antifluorite diberyllium carbide
functional: HSEsol
heat of formation: -0.31 eV per atom
experiment: formation enthalpy = -117.2 kJ/mol (298 K)

Rb3Sb2Br9 (P-3m1)
functional: DFT-PBEsol
heat of formation: -1.13 eV per atom

chromium germanium carbide MAX phase
functional: BLYP
heat of formation: 0.03 eV per atom

orthorhombic lithium tetrahydridoborate
functional: DFT (r2SCAN)
heat of formation: -0.38 eV per atom
experiment: formation enthalpy = -190.5 kJ/mol

ZnS2 (zinc disulfide) (Pa-3, No. 205)
functional: revPBE
heat of formation: -0.29 eV per atom

Bi2Hg3S2Cl8 (C2/m, No. 12)
functional: rVV10
heat of formation: -0.86 eV per atom

caesium silver bismuth bromide double perovskite
functional: PBE+D3
heat of formation: -1.14 eV per atom

Lu5Ge3 (P63/mcm)
functional: vdW-DF2
heat of formation: -0.62 eV per atom
experiment: formation enthalpy = -745 kJ/mol (give or take 0.023, at 298 K)

rutile-type ruthenia
functional: revPBE+D3
heat of formation: -0.89 eV per atom
experiment: formation enthalpy = -305 kJ/mol (tetragonal, 298 K)

CoTiO3 (R-3)
functional: hybrid DFT (HSE06)
heat of formation: -2.54 eV per atom
experiment: formation enthalpy = -1207.5 kJ/mol (trigonal, 298 K)

β-gallium monosulfide
functional: revTPSS
remark: it relaxed far from the starting structure
heat of formation: -0.65 eV per atom
experiment: formation enthalpy = -209.2 kJ/mol (298.15 K)

NdAlGe (I41md, No. 109)
functional: DFT-PBE
heat of formation: -0.68 eV per atom

CrF2 (chromous fluoride) (P21/c, No. 14)
functional: B3LYP
heat of formation: -2.93 eV per atom
experiment: formation enthalpy = -778 kJ/mol (298 K)

tetragonal scheelite bismuth vanadium tetraoxide
functional: B3LYP
heat of formation: -2.08 eV per atom

rutile tin(IV) oxide (P42/mnm, No. 136)
functional: PET-OMat (a learned potential that was trained on PBE), at its own relaxed structure and not DFT's
heat of formation: -1.64 eV per atom
experiment: formation enthalpy = -138.8 kcal/mol (rutile)

orthorhombic perovskite scandium orthoaluminate
functional: DFT (r2SCAN)
heat of formation: -3.57 eV per atom

Ru3Sn7 (Im-3m, No. 229)
functional: hybrid DFT (HSE06)
heat of formation: -0.28 eV per atom

K2Si2O5 (Cc)
functional: MS2
heat of formation: -2.56 eV per atom
experiment: formation enthalpy = -2508.7 kJ/mol (monoclinic, 298 K)

Cu2Sb-type dimanganese antimonide
functional: r2SCAN, corrected for spin-orbit coupling
heat of formation: -0.17 eV per atom
experiment: formation enthalpy = -7.8 kcal/mol (298 K)

Ca4Al6WO16 (I-43m, No. 217)
functional: PBE0
heat of formation: -3.04 eV per atom

CsH2PO4 (P21/m)
functional: B3LYP
heat of formation: -1.91 eV per atom
experiment: formation enthalpy = -374 kcal/mol, or -2.027 eV/atom (298 K)

CaB4O7 (P21/c)
functional: DFT-PBE
heat of formation: -2.61 eV per atom
experiment: formation enthalpy = -798.8 kcal/mol (single crystal, 298 K)

NaH (Fm-3m)
functional: optB88-vdW
heat of formation: -0.31 eV per atom
experiment: formation enthalpy = -13.7 kcal/mol (rock-salt, 298 K)

MgFe2O4 (magnesium ferrite) (Imma, No. 74)
functional: BEEF-vdW
heat of formation: -1.77 eV per atom
experiment: MgFe2O4 (magnesioferrite, Fd-3m): formation enthalpy = -1440 kJ/mol (298 K)

Ca3Al2Si3O12 (Ia-3d)
functional: DFT (LDA)
heat of formation: -3.44 eV per atom
experiment: formation enthalpy = -1583.8 kcal/mol (grossular)

CrBr3 (R-3)
functional: SCAN
heat of formation: -1.09 eV per atom
experiment: formation enthalpy = -427 kJ/mol (298 K)

rock-salt CsF (Fm-3m)
functional: HSE06+D3
heat of formation: -2.84 eV per atom
experiment: formation enthalpy = -531 kJ/mol (298 K)

half-Heusler TiCoSb (F-43m)
functional: revPBE
heat of formation: -0.63 eV per atom

NaCl-type potassium bromide
functional: BLYP
heat of formation: -1.87 eV per atom
experiment: formation enthalpy = -94.12 kcal/mol (NaCl type, 298 K)

phenakite-type dilithium tetrafluoroberyllate
functional: MACE-MPA-0 (a learned potential that was trained on PBE), at its own relaxed structure and not DFT's
heat of formation: -3.11 eV per atom
experiment: formation enthalpy = -2274 kJ/mol (298 K)

BaHgS2 (Pmc21, No. 26)
functional: vdW-DF2
heat of formation: -1.25 eV per atom

CaMg2Bi2 (P-3m1, No. 164)
functional: DFT-PBE
heat of formation: -0.56 eV per atom